Calculated properties

Compound, Symmetry, Method, Remark, Calculated band-gap energy [eV], observed
Tl₂(OH)Cl, #11, DD-r2SCANH with spin-orbit coupling, -, 3.39, -
Mg₂AsI, #164, HSE, -, 2.74, -
RbF·H₂O, #62, HSE, -, 7.50, -
Tb₄O₃Cl₆, #162, HSE, 4f levels left out, 5.76, -
Lu2RhCl2, P-3m1, r2SCAN+rVV10, -, 0.00, -
InSiTe₃, #148, rev-vdW-DF2, -, 0.52, -
Cs₂Cu₂HfSe₄, #21, HSE, -, 2.74, -
Ag₃CuBr₄, #221, HSE, -, 1.86, -
LaCrO3, R-3c, r2SCAN+U, -, 2.96, LaCrO3 (Pnma): band gap = 3.21 eV (powder)
Cu2In, Fd-3m, r²SCAN, -, 0.00, -
BaNb2O3N2, C2/m, HSE, -, 1.58, -
Ba2Bi2O5, P21/c, G0W0 with spin-orbit coupling, -, 3.22, -
Rb2Ge2Se5, Cmcm, r2SCAN+rVV10, -, 2.32, -
KNi₃HgS₂, #166, r²SCAN, -, 0.00, -
TlNb₃Te₃, #176, r2SCAN+rVV10, -, 0.00, -
NaCdAs, Pca21, HSE, -, 0.86, -
Li₄WO₅, #2, HSE, -, 5.09, "optical gap = 4.12 eV (powder, absorption onset in UV-Vis diffuse reflectance)"
AuI, P4/nmm, HSE06+D3, -, 0.90, -
LiMnO₂, #59, r2SCAN+U, -, 1.86, -
defect chalcopyrite HgGa₂S₄, -, HSE, -, 2.65, "band gap = 2.84 eV (defect chalcopyrite, 298 K)"
CsLuSn₂O₆, #63, r²SCAN, -, 3.22, -
Pb₃Sb, #63, r²SCAN, -, 0.00, -
Sr₂BiH, #129, G0W0 with spin-orbit coupling, -, 1.25, -
MnS, #194, r²SCAN, -, 1.13, -